{"compound": "Pb3Hf3N8", "space_group": "Imm2", "method": "PBE", "bulk elastic modulus [GPa]": 150}
{"compound": "γ-CuBr", "space_group": "F-43m", "method": "GW (G0W0 from PBEsol)", "calculated minimum direct band gap [eV]": 1.187, "expt.": "band gap = 2.94 eV (298 K)"}
{"compound": "B20 CoSi", "space_group": "P213", "method": "PBE", "remark": "doubtful: it includes the strain energy of another functional's geometry", "E_f [eV/atom]": -0.6, "expt.": "formation enthalpy = -100.4 kJ/mol (298 K)"}
{"compound": "B2 RhAl", "space_group": "Pm-3m, No. 221", "method": "LDA", "C44 [GPa]": 124.0, "νH": 0.302, "polycrystalline longitudinal elastic wave velocity vl [km s⁻¹]": 6.593, "S-wave velocity of the polycrystalline material [km s⁻¹]": 3.514, "Debye temperature from elastic constants [K]": 499.1}
{"compound": "Co3NiAl4", "space_group": "R3, No. 146", "system": "under uniaxial strain of -1% in the [11-20] direction", "method": "PBE", "DOS near EF (about ±0.2 eV) [states/eV per atom]": 0.764, "E_strain [meV/atom]": 0.700, "longitudinal stress in uniaxial tension (+) or compression (−) [GPa]": -1.746}
{"compound": "InAl2P2As", "space_group": "P3m1", "system": "+3.38% shear strain between [1-100] and [11-20]", "method": "PBE", "harmonic mean of the directional hole effective masses [m_e]": 0.214, "E_strain [meV/atom]": 3.445, "σ_shear [GPa]": 1.393}
{"compound": "Ga3Al5N3As5", "space_group": "Cm", "system": "+1.5% biaxial strain in the (100) plane", "method": "PET-OMat-S (machine-learned potential)", "mean atomic volume [Å3/atom]": 19}
{"compound": "LaFeO3", "space_group": "Pm-3m, No. 221", "system": "at p = 3 GPa", "method": "SCAN", "remark": "doubtful: it includes the strain energy of another functional's geometry", "relative enthalpy ΔH vs. the R-3c polymorph [meV/atom]": 29.46}
{"compound": "Nb", "space_group": "Im-3m", "method": "PBE", "mean atomic volume [Å3/atom]": 18, "expt.": "volume = 18.56 Å³/atom (diffraction)"}
{"compound": "zinc-blende GaAs", "space_group": "F-43m, No. 216", "system": "+1.5% (001) biaxial strain", "method": "optB88-vdW", "remark": "without LO-TO splitting", "maximum zone-center phonon frequency (no LO-TO splitting) [1/cm]": 248, "expt.": "unstrained GaAs (F-43m): highest zone-centre phonon = 269.1 cm⁻¹ (polycrystal, 295 K, micro-Raman)"}
{"compound": "Ga3SbAs2", "space_group": "P3m1, No. 156", "method": "PBE", "lowest zone-center optical phonon frequency (negative if imaginary) [1/cm]": 44.76}
{"compound": "Sb2S3", "system": "2D sheet, in-plane εxx = εyy = +0.75%", "method": "MACE-MPA-0 (machine-learned potential)", "E_strain [meV/atom]": 0.428, "mean in-plane 2D stress (positive = tensile) [N/m]": 0.211}